Simulation summary

Crystal & Symmetry & System & Theory & Remark & Result & experiment \\
\hline
trigonal titanium(IV) sulfide (TiS$_2$) & No. 164 & 2D form, 1-layer & PBE+D3(BJ) & - & mean distance to the nearest neighbour 2.415 Å; height between the outermost atoms 2.868 Å; lattice constant a 3.366 Å & - \\
1T-HfS2 & P-3m1 & sheet, 3 layers & PET-OMat-S+D3(BJ) (machine-learned potential) & - & cleavage energy 0.43 J/m2 & - \\
hexagonal Co$_6$WTa & No. 187 & neutral Ta on the Co site (site 2 of 2), 24-atom simulation cell, with respect to the elemental phases & DFT (PBEsol) & - & formation energy 1.60 eV & - \\
α-tellurium dioxide & - & (001) facet, slab thickness = 11.2 Å & DFT (PBEsol) & - & ionization potential 6.08 eV & - \\
Zr$_2$N$_2$ClBr & - & 2D form & DFT (PBE) & doubtful & ionization potential 6.66 eV & - \\
monoclinic Re$_2$W$_5$ & No. 12 & (110) facet, slab thickness = 8.6 Å & DFT (PBEsol) & - & mean distance to the nearest neighbour 2.603 Å; distance between the film's outermost nuclei 7.687 Å; shortest distance between two atoms 2.521 Å & - \\
orthorhombic NbY$_3$O$_7$ & No. 63 & - & DFT (PBE) & - & volume 13.4 Å³/atom & - \\
hcp Ru & P63/mmc & Co substituting for Ru, 6.25% Co & revPBE & - & density of states within about 0.4 eV of the Fermi level 0.927 states/eV per atom & - \\
12R-PbI2 & R-3m & sheet, 3 layers & PBE+D3(BJ) & - & electron affinity 3.79 eV & - \\
Sr3P4 & Cc & Ge substituting for P (8-fold site), 1 in 16 & DFT (PBE) & doubtful: the moment doesn't fit the electron count, so bands are partly filled on this k-mesh & net spin moment of the cell 0.553 μB; largest spin moment on one atom 0.156 μB & - \\
monoclinic TiCr$_2$S$_4$ & No. 12 & - & DFT (PBEsol) & - & volume 16.0 Å³/atom & - \\
3C-silicon carbide & - & (110) facet, 7.7-Å-thick slab passivated with hydrogen & WC & doubtful: it includes the strain energy of another functional's geometry & surface energy relative to the bulk and H2 molecules -0.036 J/m² & - \\
Sc4In2AlGa3N10 & Cm & - & SevenNet-l3i5 (machine-learned potential) & - & bulk modulus 196 GPa & - \\
tetragonal InAl & No. 123 & - & SCAN & - & resistivity times mean free path, ρλ (along c) 5.346 10⁻¹⁶ Ω m² & - \\
CoCu & P-6m2 & (11-20) surface, 7.4 Å film & DFT (PBEsol) & - & density of states within about 0.2 eV of the Fermi level 1.112 states/eV per atom; spin polarisation near the Fermi level -74.09 %; largest spin moment on one atom 1.787 μB & - \\
rock-salt ZrC & Fm-3m & (001) surface, 11.8 Å film & DFT (PBE) & - & mean distance to the nearest neighbour 2.308 Å; distance between the film's outermost nuclei 9.403 Å; shortest distance between two atoms 2.250 Å & - \\
orthorhombic NiHfSi$_2$ & No. 31 & (100) facet, slab thickness = 3.9 Å & DFT (PBE) & - & surface energy 1.45 J/m2 & - \\
bridgmanite (magnesium metasilicate) & - & (001) facet, slab thickness = 7.1 Å & DFT-LDA & - & surface energy 1.76 J/m2 & - \\
rhombohedral cobalt metastannate (CoSnO$_3$) & No. 148 & - & rev-vdW-DF2 & - & magnetic moment 0.60 μB/atom & - \\
HfTa2Nb2C5 & Imm2 & (010) surface, 4.5 Å film & DFT (PBEsol) & - & work function 3.32 eV & - \\
tetragonal Cu$_2$LaGe$_2$ & No. 139 & (100) facet, slab thickness = 4.2 Å & DFT (PBE) & - & work function 3.92 eV & - \\
Si$_2$Ge$_2$H & - & 2D form & HSE06@PBE & - & ionization potential 4.65 eV & - \\
cubic perovskite SZO & - & - & DFT (PBE) & - & volume 14.6 Å³/atom & SrZrO3 (Pnma): volume 13.79 Å³/atom (diffraction) \\
Janus PtSSe & No. 156 & 2D form, layer count 4 & PBE+D3(BJ) & doubtful & density of states within about 0.2 eV of the Fermi level 0.164 states/eV per atom & - \\
PtNiAl2 & Pmn21 & (100) surface, 8.2 Å film & DFT (PBEsol) & - & surface energy 1.84 J/m2 & - \\
ZrTi3S4O4 & Cm & - & r2SCAN meta-GGA & doubtful: it includes the strain energy of another functional's geometry & formation energy -2.34 eV/atom & - \\
chlorargyrite (silver(I) chloride) & - & (001) facet, slab thickness = 10.9 Å & PBE0@PBE & - & calculated smallest direct gap 4.564 eV & bulk AgCl (Fm-3m): smallest direct gap 5.1 eV (roughly, at an unstated temperature, from the absorption edge) \\
emplectite BiCuS$_2$ & - & (010) facet, slab thickness = 5.8 Å & DFT (PBEsol) & - & mean distance to the nearest neighbour 2.314 Å; distance between the film's outermost nuclei 4.076 Å; shortest distance between two atoms 2.136 Å & - \\
monoclinic Ag$_3$CsS$_2$ & No. 12 & - & DFT (PBEsol) & - & calculated widest gap near the Fermi level 0.382 eV; calculated gap between filled and empty levels 0.382 eV & - \\
rhombohedral InKS$_2$ & No. 166 & - & HSE06@PBE & - & calculated smallest direct gap 3.003 eV & - \\
orthorhombic CoScSi & No. 62 & (010) facet, slab thickness = 4.0 Å & DFT (PBE) & - & density of states within about 0.2 eV of the Fermi level 0.975 states/eV per atom & - \\
GaSb & I-4m2 & (100) surface, 16.3 Å film & PBEsol+D3(BJ) & - & work function 4.31 eV & GaSb (F-43m): work function 4 eV (single crystal, (100) face, p-type) \\